Simulation summary

Q: What does PBEsol give for VZrB$_{2}$ (P4/mmm, #123)?
A: The resistivity at 300 K is 9.7 μΩ cm.

As measured, Ag (Fm-3m) has a resistivity of 1.6 μΩ cm (bulk).
Q: What does r2SCAN give for Ag?
A: The resistivity at 300 K is 1.8 μΩ cm.

Experimentally, unstrained AlRu (Pm-3m) has a resistivity of 14.3 μΩ cm (polycrystal, 300 K, van der Pauw).
Q: What does PBEsol give for B2 AlRu (Pm$\bar{3}$m, #221) (+0.8% biaxial strain in the (001) plane)?
A: The resistivity at 300 K is 7.0 μΩ cm.

As measured, YB6 (Pm-3m) at ambient pressure has a resistivity of 40 μΩ cm (ceramic, 298 K, hot-pressed, extrapolated to zero porosity).
Q: What does r2SCAN give for YB$_{6}$ (Pm$\bar{3}$m, #221) (at 7.5 GPa)?
A: The resistivity at 300 K is 31.6 μΩ cm.

In experiments on LaB6 (Pm-3m), the resistivity is 15 μΩ cm (300 K).
Q: What does r2SCAN give for LaB$_{6}$ (Pm$\bar{3}$m, #221)?
A: The resistivity at 300 K is 7.2 μΩ cm.

When TiC (Fm-3m) is measured, the resistivity is 60 μΩ cm (NaCl type).
Task: estimate the PBEsol result for rock-salt TiC.
Answer: resistivity at 300 K 12.5 μΩ cm

When LaTe (NaCl type, Fm-3m) at ambient pressure is measured, the resistivity is 50 μΩ cm.
Task: estimate the r2SCAN result for rock-salt LaTe (Fm-3m) (at 1.5 GPa).
Answer: resistivity at 300 K 27.5 μΩ cm

In experiments on Pt (Fm-3m), the resistivity is 10.6 μΩ cm (bulk).
Task: estimate the r2SCAN result for Pt.
Answer: resistivity at 300 K 10.5 μΩ cm

Experimentally, unstrained V (Im-3m) has a resistivity of 19.9 μΩ cm (293 K).
Task: estimate the PBEsol result for V (Im-3m) (+0.5% biaxial strain in the (001) plane) (remark: doubtful).
Answer: resistivity at 300 K 24.2 μΩ cm

Task: estimate the PBEsol result for In$_{2}$AgNi$_{3}$ (P$\bar{6}$m2, #187).
Answer: resistivity at 300 K 13.4 μΩ cm

Q: What does r2SCAN give for ZnAlLi$_{2}$ (F$\bar{4}$3m, #216) (1 + 1 superlattice)?
A: The resistivity at 300 K is 6.2 μΩ cm.

Experiment gives Al3Ta (I4/mmm) a resistivity of 141.9 μΩ cm.
Task: estimate the r2SCAN result for D022 Al$_{3}$Ta (remark: doubtful).
Answer: resistivity at 300 K 23.0 μΩ cm

In experiments on unstrained ScB2 (P6/mmm), the resistivity is 15 μΩ cm (295 K).
Task: estimate the r2SCAN result for AlB2-type ScB$_{2}$ (+0.8% biaxial strain in the (10-10) plane).
Answer: resistivity at 300 K 9.2 μΩ cm

Experimentally, MgB2 (P6/mmm) has a resistivity of 9.6 μΩ cm (polycrystal, 300 K).
Q: What does PBEsol give for AlB2-type MgB$_{2}$ (P6/mmm, #191) (remark: doubtful)?
A: The resistivity at 300 K is 5.8 μΩ cm.

Task: estimate the PBEsol result for rock-salt YSe (+1% biaxial strain in the (001) plane).
Answer: resistivity at 300 K 34.7 μΩ cm

In experiments on unstrained LaS (NaCl type, Fm-3m), the resistivity is 30 μΩ cm.
Q: What does PBEsol give for rock-salt LaS (Fm-3m) (-1% biaxial strain in the (001) plane)?
A: The resistivity at 300 K is 13.6 μΩ cm.